Calculated properties

[MACE-MPA-0 (machine-learned potential)] CdHg3MgSe5 (Imm2): volume = 30 Å³/atom
[DFT-PBEsol] NiZn2O4 (Imma), biaxial ε_∥ = -0.75%, (010) plane: volume = 10 Å³/atom
[DFT-PBEsol] In5P4Sb (I-4m2), +0.75% axial strain in the [001] direction: volume = 27 Å³/atom
[PET-OMAD-S (machine-learned potential)] Pb2Te3 (C2/c): volume = 33 Å³/atom
[CHGNet 0.3.0 (machine-learned potential)] CuPt-ordered Ga2PAs, under 1 GPa: volume = 22 Å³/atom
[PET-OMAD-S (machine-learned potential)] Pd2AuTe6 (P-31m), -2.4% biaxial strain in the (0001) plane: volume = 24 Å³/atom
[PET-OMAD-S (machine-learned potential)] TiSi2-type RuAl2: volume = 14 Å³/atom
[DFT-PBEsol] WTiCrC3 (P-6m2), P-6m2 configuration, 14% heteroatomic pairs: volume = 10 Å³/atom
[HSE06+D3] CF5NS2 (P-1), biaxial ε_∥ = +1%, (100) plane: volume = 16 Å³/atom [measured: unstrained CF5NS2 (P-1): volume 15.72 Å³/atom (diffraction)]
[PET-OMat-S (machine-learned potential)] Cs2Cu2CrTe4 (C2/m): volume = 31 Å³/atom
[DFT (LDA)] MgHg3S2Se2 (R3m), biaxial ε_∥ = -2%, (0001) plane: volume = 25 Å³/atom
[r2SCAN+D3(BJ)] C2N2S2Se (Pnma), at 1 GPa: volume = 18 Å³/atom [measured: C2N2S2Se (Pnma) at ambient pressure: volume 20.37 Å³/atom (diffraction)]
[DFT-r2SCAN] Ti2MoGa2 (P4/mbm): volume = 16 Å³/atom
[DFT-PBEsol] La3Cu2Ge4 (C2/m), -1.2% axial strain in the [100] direction: volume = 22 Å³/atom
[SCAN] LiSeAsS (Cm), biaxial ε_∥ = +0.5%, (100) plane: volume = 21 Å³/atom
[GFN1-xTB (tight binding)] W3TaS8 (P-6m2): volume = 17 Å³/atom
[DFT-PBEsol] La3In4Ge2 (C2/m), biaxial ε_∥ = +3%, (001) plane: volume = 28 Å³/atom
[PET-OMat-S (machine-learned potential)] Sr2CoGe (R3m), +1% axial strain in the [0001] direction: volume = 32 Å³/atom
[optPBE-vdW] Ti5Se3S (Cm): volume = 18 Å³/atom
[PET-OMAD-S (machine-learned potential)] Cu2GeAs2 (I-42d): volume = 18 Å³/atom
[DFT-r2SCAN] Cd2Zn2SSe3 (P3m1): volume = 25 Å³/atom
[DFT-PBEsol] HgCr2O4 (I41/amd), biaxial ε_∥ = -2%, (100) plane: volume = 11 Å³/atom [measured: unstrained HgCr2O4 (Fd-3m): volume 11.53 Å³/atom (293 K, diffraction)]
[SevenNet-l3i5 (machine-learned potential)] Ba2Pb4HfO8 (I4/mmm), under 6 GPa: volume = 18 Å³/atom
[PET-OMAD-S (machine-learned potential)] CaMgMo2N6 (P1): volume = 14 Å³/atom
[PET-MAD-S 1.6 (machine-learned potential)] CaMgPH (R-3m), biaxial ε_∥ = -1%, (0001) plane: volume = 18 Å³/atom
[DFT-PBEsol] Fe2Pt3Ni2 (C2/m): volume = 13 Å³/atom
[r2SCAN+rVV10] triclinic rubrene (C42H28): volume = 9 Å³/atom [measured: volume 9.95 Å³/atom (123 K, diffraction)]
[DFT-PBEsol] Hf3ZrIn2C2 (P-3m1), P-3m1 configuration, 0% heteroatomic pairs: volume = 17 Å³/atom
[DFT-PBEsol] Mg2Cd2ZnSe5 (Cm): volume = 26 Å³/atom
[DFT-r2SCAN] Sr5LaN4 (C2/m): volume = 24 Å³/atom
[optB88-vdW] La2CoNiC (P4/mmm): volume = 20 Å³/atom
[MACE-MPA-0+D3(BJ) (machine-learned potential)] W2S2SeTe (P3m1), biaxial ε_∥ = -2%, (0001) plane: volume = 20 Å³/atom